With DFT-LDA, we obtain for HfZrTa2V4Ge4 (space group I4mm) an E<sub>f</sub> of -0.57 eV per atom.
Calculations on SrGeBr<sub>6</sub> (space group #225) with HSE yield a calculated bandgap of 1.35 eV.
With TM, we obtain for Ru (space group Cmcm) a volume of 13.5 Å^3/atom. Experimentally, Ru (P63/mmc) has a volume of 13.57 Å³/atom (diffraction).
Calculations on WRh<sub>3</sub> (space group #194) with GGA-PBEsol yield a mean density of states in a window of roughly ±0.4 eV centred on E<sub>F</sub> of 0.695 states/eV per atom.
With PET-OMat-S (machine-learned potential), we obtain for LiAg<sub>2</sub>SbS<sub>4</sub> (space group #82) (uniaxially strained by +1% along [110], zero transverse strain) a lowest zone-center optical phonon frequency (negative if imaginary) of 31.42 cm^-1.
With GGA-PBEsol, we obtain for NaBeP (space group #187) (remark: without LO-TO splitting) a top zone-centre optical mode of 662 cm^-1.
Calculations on Zn<sub>4</sub>Si<sub>3</sub>GeN<sub>8</sub> (space group #1) with PBE0 yield a calculated bandgap of 5.30 eV.
With HSE, we obtain for In<sub>2</sub>BNAs<sub>2</sub> (space group #8) a volume of 18.5 Å^3/atom.
Calculations on Cs<sub>2</sub>SrZn<sub>2</sub>SeS<sub>3</sub> (space group #8) with GGA-PBEsol yield an average electron effective mass of 0.27 mₑ.
With r²SCAN, we obtain for orthorhombic SrCuO<sub>2</sub> a crystallographic density D<sub>x</sub> of 5.641 g/cm^3, an average nearest-neighbour interatomic distance of 2.102 Å, a lattice parameter a of 3.392 Å, a unit-cell parameter b of 11.30 Å, a lattice constant c of 5.629 Å and a mean nearest-neighbour (NN) distance of copper for a coordination number of 4 of 1.945 Å. In experiments on it, the density is 5.32 g/cm³ (single crystal, X-ray density) and a = 3.58, b = 16.33, c = 3.92 Å (on the paper's own axes).
Calculations on Ta<sub>2</sub>NbRu (space group #225) with rMS-RPBEl yield a calculated bandgap of 0.00 eV.
Calculations on H<sub>2</sub>AsPZrO<sub>6</sub> (space group #156) with mBJ (remark: doubtful) yield an average electron effective mass of 1.65 mₑ.
Calculations on ScPdIn5 (space group P4/mmm) with DFT-LDA yield a volume of 21.1 Å^3/atom.
Calculations on BeZnTe<sub>2</sub> (space group #160) (+4.5% (0001) biaxial strain) with r²SCAN yield a lattice parameter a of 4.353 Å, a lattice constant c of 20.03 Å, a crystallographic density D<sub>x</sub> of 4.995 g/cm^3, an average nearest-neighbour interatomic distance of 2.532 Å, a shortest bond length from Te to its first coordination sphere of 2.437 Å and a largest Te–ligand distance in the first coordination shell of 2.664 Å.
With GGA-PBEsol, we obtain for MgRh<sub>5</sub> (space group #155) (+2.4% (0001) biaxial strain) a mean density of states in a window of roughly ±0.2 eV centred on E<sub>F</sub> of 1.465 states/eV per atom, an E<sub>strain</sub> of 18.98 meV/atom and an average in-plane stress (tensile positive) of 8.536 GPa.
With r²SCAN, we obtain for Rh<sub>10</sub>SnPb (space group #12) (+2% axial strain in the [100] direction) a lowest zone-center optical phonon frequency (negative if imaginary) of 76.89 cm^-1.
With r2SCAN+rVV10, we obtain for Fr<sub>6</sub>Te<sub>2</sub>SeS (space group #143) a volume of 48.3 Å^3/atom.
With DFT-LDA, we obtain for TaInO<sub>2</sub> (space group #166) a mean density of states in a window of roughly ±0.2 eV centred on E<sub>F</sub> of 0.372 states/eV per atom and an avg. Fermi velocity v<sub>F</sub> of 6.271 10⁵ m/s.
Calculations on Al<sub>4</sub>PAs<sub>2</sub>Sb (space group #160) with DFT-LDA yield a hole conductivity effective mass (directional harmonic mean) of 0.264 mₑ.
With GGA-PBEsol, we obtain for ordered In<sub>0.8</sub>Al<sub>0.2</sub>As (space group #119) a C<sub>44</sub> of 37.47 GPa, a Poisson's ratio (Voigt–Reuss–Hill average) of 0.291, an empirical-model Hv of 4.289 GPa, a longitudinal sound speed in the polycrystalline material of 4.265 km/s, a polycrystalline transverse sound velocity of 2.317 km/s and a θ<sub>D</sub> from the mean sound velocity of 256.5 K.
With GGA-PBEsol, we obtain for InSn (space group #123) (at 1 gigapascals) (remark: without LO-TO splitting) a top zone-centre optical mode of 102 cm^-1.
Calculations on Ti<sub>3</sub>V<sub>2</sub>WRh<sub>3</sub>Ga<sub>3</sub> (space group #44) with r²SCAN yield a total magnetic moment per atom of 0.64 Bohr magnetons per atom.
Calculations on KB3S5 (space group P1) (+2.4% uniaxial strain along [010], other dimensions held) with MACE-MPA-0 (machine-learned potential) yield a lowest zone-center optical phonon frequency (negative if imaginary) of 61.28 cm^-1.
Calculations on zirconium monogermanide (ZrGe) (space group #63) with DFT-LDA yield a volume of 17.9 Å^3/atom.
Calculations on InBiTe<sub>2</sub> (space group #160) with vdW-DF2 yield an E<sub>f</sub> of -0.31 eV per atom.
With r2SCAN+rVV10, we obtain for In<sub>2</sub>ZrF<sub>6</sub> (space group #164) (-3.6% (0001) biaxial strain, out-of-plane dimension fixed) a calculated bandgap of 3.42 eV.
Calculations on MoCuAl<sub>2</sub> (space group #123) with HISS yield a volume of 13.9 Å^3/atom.
With r²SCAN, we obtain for WRuAg<sub>2</sub> (space group #38) a calculated bandgap of 0.00 eV.
With r2SCAN+D3(BJ), we obtain for Po3TeSe8 (space group C2) a hole conductivity effective mass (directional harmonic mean) of 0.273 mₑ, a highest Γ-point phonon frequency of the simulation cell of 209.5 cm^-1 and a ΔE<sub>mix</sub> vs. C2 TeSe<sub>2</sub> and C2 PoSe<sub>2</sub> of 4.886 meV/atom.
With DFT-LDA, we obtain for half-Heusler HfIrSb (space group #216) a hole conductivity effective mass (directional harmonic mean) of 0.298 mₑ.
Calculations on tetradymite-type Bi<sub>2</sub>Te<sub>2</sub>Se ([11-20], [1-100] shear strain component = +1.8%) with HSE06+D3(BJ) yield a lowest zone-center optical phonon frequency (negative if imaginary) of 41.15 cm^-1.
Calculations on Sc<sub>4</sub>Zn<sub>3</sub>CdSn<sub>4</sub> (space group #44) with r²SCAN yield a mean density of states in a window of roughly ±0.4 eV centred on E<sub>F</sub> of 0.404 states/eV per atom.